DFT results

Task: estimate the PBEsol result for W<sub>7</sub>Ta (No. 10) (-1.5% uniaxial strain along [001]).
Answer: a 2.756 Å, lattice parameter b 8.988 Å, unit-cell edge length c 5.169 Å, mass density 19.33 g cm⁻³, mean nearest-neighbour (NN) spacing 2.709 Å and distance from tantalum to the closest atom in its first coordination shell 2.711 Å

Task: estimate the PBE result for thortveitite-type cadmium diarsenate (No. 12) (remark: doubtful: the differences between the cells may be largely numerical noise or rounding).
Answer: m<sub>e</sub>* 0.27 mₑ

Q: What does TASK give for SnHf<sub>2</sub>SiO<sub>8</sub> (No. 119)?
A: The computed E<sub>gap</sub> is 5.20 eV.

As measured, unstrained NaBr (Fm-3m) has an electronic permittivity of 2.6 (table mostly at 300 K) and a refractive index of 1.6412 (at 589.3 nm).
Task: estimate the PBE result for rock-salt NaBr (Fm-3m) (+1.5% biaxial strain in the (111) plane, other dimensions held).
Answer: lowest q = 0 optical phonon frequency ν<sub>opt</sub> (minus sign if imaginary) 115.5 1/cm, average electronic part of the relative permittivity 2.803, isotropically averaged refractive index n(λ → ∞) 1.674 and refractive index difference n<sub>e</sub> − n<sub>o</sub> 0.000

Task: estimate the PBE result for wurtzite-derived zinc silicon nitride.
Answer: computed min. direct gap 3.486 eV

Experiment gives CuGaO2 (R-3m) a density of 6.034 g/cm³ (X-ray).
Task: estimate the rev-vdW-DF2 result for copper(I) gallium oxide (CuGaO<sub>2</sub>) (No. 160).
Answer: a 3.270 Å, unit-cell edge length c 15.83 Å, mass density 5.616 g cm⁻³ and mean nearest-neighbour (NN) spacing 1.914 Å

Q: What does LDA give for Al<sub>4</sub>NiPt<sub>3</sub> (No. 146)?
A: The ΔH<sub>f</sub> is -0.98 eV/atom.

Task: estimate the MACE-MPA-0 (machine-learned potential) result for NiCoSi<sub>4</sub> (No. 166) (-1% uniaxial strain along [11-20]).
Answer: strain-induced change in total energy 0.752 meV/atom and longitudinal stress in uniaxial tension (+) or compression (−) -1.811 GPa